Experimentally, Al1.5Ga0.5O3 (alloy, R-3c) has a band gap of 7.88 eV (film, XPS energy-loss onset). According to DFT-r2SCAN, ordered Al1.5Ga0.5O3 in #7 (-2% uniaxial strain along [010]) has a theoretical smallest direct gap of 5.366 eV.

According to DD-r2SCANH, Cd3NCl2I in #6 has a theoretical smallest direct gap of 2.617 eV.

At the WC level, Ti3GeO8 in #47 (on the lattice of Sn3GeO8) shows a theoretical smallest direct gap of 0.824 eV.

According to DFT-r2SCAN, Cu2HgSiSeTe3 in Cm (-1.2% uniaxial strain along [100]) has a theoretical smallest direct gap of 0.273 eV.

At the DFT-r2SCAN level, AgY2AsTe2 in #119 shows a theoretical smallest direct gap of 1.585 eV.

According to DFT-r2SCAN, ordered Sc0.5In0.25Al0.25N in #12 (-2.4% uniaxial strain along [100], other dimensions held) has a theoretical smallest direct gap of 2.326 eV.

At the DFT-r2SCAN level, TlCdRhCl6 in #149 (-0.5% biaxial strain in the (10-10) plane) shows a theoretical smallest direct gap of 2.099 eV.

When unstrained InP (cubic (-43m), F-43m) is measured, the band gap is 1.35 eV. At the r2SCAN0 level, indium phosphide (+2.4% uniaxial strain along [110], other dimensions held) shows a theoretical smallest direct gap of 2.043 eV.

At the r2SCANh level, NaSrAs in #216 shows a theoretical smallest direct gap of 2.394 eV.

According to HISS, Ga5Al2As4Sb3 in #160 has a theoretical smallest direct gap of 0.631 eV and a hole mass (harmonic mean over directions) of 0.192 m_e.

According to DFT-PBEsol, MgCd2HgSe4 in I-42m (-1.2% biaxial strain in the (001) plane) has a theoretical smallest direct gap of 0.598 eV.

As measured, CuGaS2 (I-42d) has a band gap of 2.43 eV (chalcopyrite, 300 K). At the HISS level, chalcopyrite copper gallium sulfide shows a theoretical smallest direct gap of 2.724 eV.

According to evGW@r2SCAN, SrVNO2 in #46 (on the lattice of SrNbNO2) has a theoretical smallest direct gap of 3.860 eV.

At the DFT-r2SCAN level, Rb2AuCl in Cmcm shows a theoretical smallest direct gap of 0.705 eV.

Experiment gives MoO3 (orthorhombic alpha-MoO3, Pnma) a smallest direct gap of 3.2 eV (nanostructure, diffuse reflectance spectroscopy). According to mBJ, epsilon-molybdenum(VI) oxide (+1.5% uniaxial strain along [001], other dimensions held) has a theoretical smallest direct gap of 3.566 eV.

According to DFT-r2SCAN, Ba2AuSb in Fm-3m has a theoretical smallest direct gap of 1.240 eV.

At the DD-r2SCANH level, ordered Mg0.4Cd0.6Se in #119 (+1% biaxial strain in the (001) plane) shows a theoretical smallest direct gap of 2.796 eV.

According to vdW-DF, Sn2OH2 in #12 has a theoretical smallest direct gap of 0.567 eV.

At the DFT-PBEsol level, Ba2SrAs2O8 in #166 (remark: doubtful: two programs disagree under PBEsol) shows a theoretical smallest direct gap of 4.458 eV.

According to GW (G₀W₀@r2SCAN), ZrSn3S6Se2 in #166 has a theoretical smallest direct gap of 1.552 eV.

According to DFT-HSE06, HgGa4P4Se in R3m (+1.5% biaxial strain in the (0001) plane) has a theoretical smallest direct gap of 1.595 eV, an energy relative to the unstrained cell of 5.007 meV/atom and a mean in-plane stress, positive in tension of 2.390 GPa.

According to r2SCANh, SrLiN in I4mm has a theoretical smallest direct gap of 2.322 eV.

In experiments on La4Ti3O12 (R-3), the band gap is 3.9 eV (powder, diffuse reflectance). According to DFT-HSE06, La4Ti3O12 in #148 has a theoretical smallest direct gap of 4.572 eV.

According to DFT-HSE06, MgAgI3 in #148 has a theoretical smallest direct gap of 3.828 eV.